When AlInO$_3$ in No. 221 (pressure: 4 GPa) is calculated with GGA-PBEsol, the calculated band gap is 0.00 eV. We ran GGA-PBEsol on a two-dimensional crystal of ordered GeS$_{0.5}$Se$_{0.5}$ (+0.5% in-plane uniaxial strain perpendicular to the shortest lattice vector) and found that its calculated band gap is 1.02 eV. When 2H-AlCuO$_2$ ((0001) plane strained biaxially by -2.4%) is calculated with GW (G0W0 from PBE), the calculated band gap is 2.98 eV. We ran LAK on In$_2$O$_2$Te in No. 139 (in the unit cell of Bi$_2$O$_2$Te) and found that its calculated band gap is 0.00 eV. When Pb$_3$Se$_2$Te in No. 71 is calculated with HSE, the calculated band gap is 0.88 eV. When wurtzite SiC (-0.5% uniaxial deformation along [0001]) is calculated with GW (G0W0 from PBE), the calculated band gap is 3.15 eV. In the lab, unstrained SiC (2H, P63mc) shows a band gap of 3.2 eV. We ran r²SCAN on Ge7SeTe6 in R3 and found that its calculated band gap is 0.61 eV. When VZr$_2$N in No. 194 is calculated with GGA-PBE, the calculated band gap is 0.00 eV. We ran optB86b-vdW on CaBa$_2$As$_2$ in No. 36 ((001) plane strained biaxially by +3.6%) and found that its calculated band gap is 0.91 eV. We ran HSE03 on ScLaO$_3$ in No. 156 and found that its calculated band gap is 4.93 eV. Experimentally, ScLaO3 (Pnma) has a band gap of 6.0 eV (onset of optical conductivity). When BiSe3 in R3m is calculated with GGA-PBE, the calculated band gap is 0.00 eV. When HfSiO$_4$ in No. 109 is calculated with r²SCAN, the calculated band gap is 3.96 eV. As measured, HfSiO4 (amorphous) has a band gap of 6.0 eV. When Sc$_2$H$_3$Br$_3$ in No. 155 is calculated with vdW-DF-cx, the calculated band gap is 1.84 eV. We ran PBE+D3 on CdSeO$_4$ in No. 63 and found that its calculated band gap is 1.76 eV. We ran mBJ on ordered Ge$_{0.5}$Si$_{0.5}$O$_2$ in No. 14 (+0.5% uniaxial deformation along [100]) and found that its calculated band gap is 4.49 eV. We ran GGA-PBE on HgMoTa$_2$ in No. 225 (pressure: 8 GPa) and found that its calculated band gap is 0.00 eV. We ran GGA-PBEsol on a two-dimensional crystal of ordered GaTe$_{0.25}$Se$_{0.25}$S$_{0.5}$ and found that its calculated band gap is 1.36 eV. We ran revPBE on NbHf$_4$N$_5$ in No. 139 ((100) plane strained biaxially by +1.2%) and found that its calculated band gap is 0.00 eV. When ordered Sr$_{0.5}$Ca$_{0.5}$ReBi$_2$ in No. 99 (in the unit cell of SrCaMn$_2$Bi$_4$) is calculated with rSCAN, the calculated band gap is 0.00 eV. When Al$_{12}$MoTaTi$_2$ in No. 123 ([110]–[001] shear strain: +3%) is calculated with DFT-LDA, the calculated band gap is 0.00 eV. We ran HSE06@PBE on Mg2STe in R3m and found that its calculated band gap is 2.23 eV. When In$_2$AgNaS$_4$ in No. 12 is calculated with PW91, the calculated band gap is 0.94 eV. We ran r²SCAN on VTa$_4$CN$_4$ in No. 8 (+1.5% uniaxial deformation along [001]) and found that its calculated band gap is 0.00 eV. When zinc-blende BeSe ([110]–[001] shear strain: +1.5%) is calculated with r2SCANh, the calculated band gap is 3.56 eV. As measured, unstrained BeSe (F-43m) has a band gap of 4.0 eV. When AgInP$_2$O$_6$ in No. 5 is calculated with PBE+D3(BJ), the calculated band gap is 1.05 eV. We ran HSE on In$_2$CdSe$_2$Te$_2$ in No. 5 (+3% uniaxial deformation along [100]) and found that its calculated band gap is 1.37 eV. We ran r2SCAN+D3(BJ) on Sn$_2$LaKO$_6$ in No. 123 and found that its calculated band gap is 1.73 eV. When ordered ZnS$_{0.5}$Se$_{0.5}$ in No. 115 is calculated with HSE06@PBE, the calculated band gap is 2.75 eV. We ran PBE0 on tetragonal SrTiO3 in I4/mcm and found that its calculated band gap is 4.06 eV. Experiment gives it a band gap of 3.26 eV (perovskite, single crystal, 3 K, optical absorption). We ran HSEsol on BiGa2AlN4 in Pm and found that its calculated band gap is 0.47 eV. We ran GW (G0W0 from PBE) on GaBAs$_2$ in No. 160 and found that its calculated band gap is 0.86 eV. We ran RPBE on bcc Ta ((001) plane strained biaxially by +1.5%) and found that its calculated band gap is 0.00 eV. In the lab, unstrained Ta (Im-3m) shows a band gap of 0 eV (a metal, no gap).